Computed values

AuCu3-type LuPt<sub>3</sub> by MS2 => ΔH<sub>f</sub> -1.02 eV atom⁻¹
BaAg2SnS4 [I222] by optB88-vdW => volume 25.4 Å³ per atom; vs measured: volume 24.78 Å³/atom (diffraction)
zinc-blende aluminium arsenide by B3LYP => elastic constant C<sub>33</sub> 112 GPa, elastic constant C<sub>44</sub> 58.3 GPa, elastic constant C<sub>66</sub> 58.3 GPa; vs measured: C44 59.5 GPa (zinc blende, 300 K)
Fe3Al2Si4 [Cmcm] by BLYP => spin moment at the Fe site 0.00 Bohr magnetons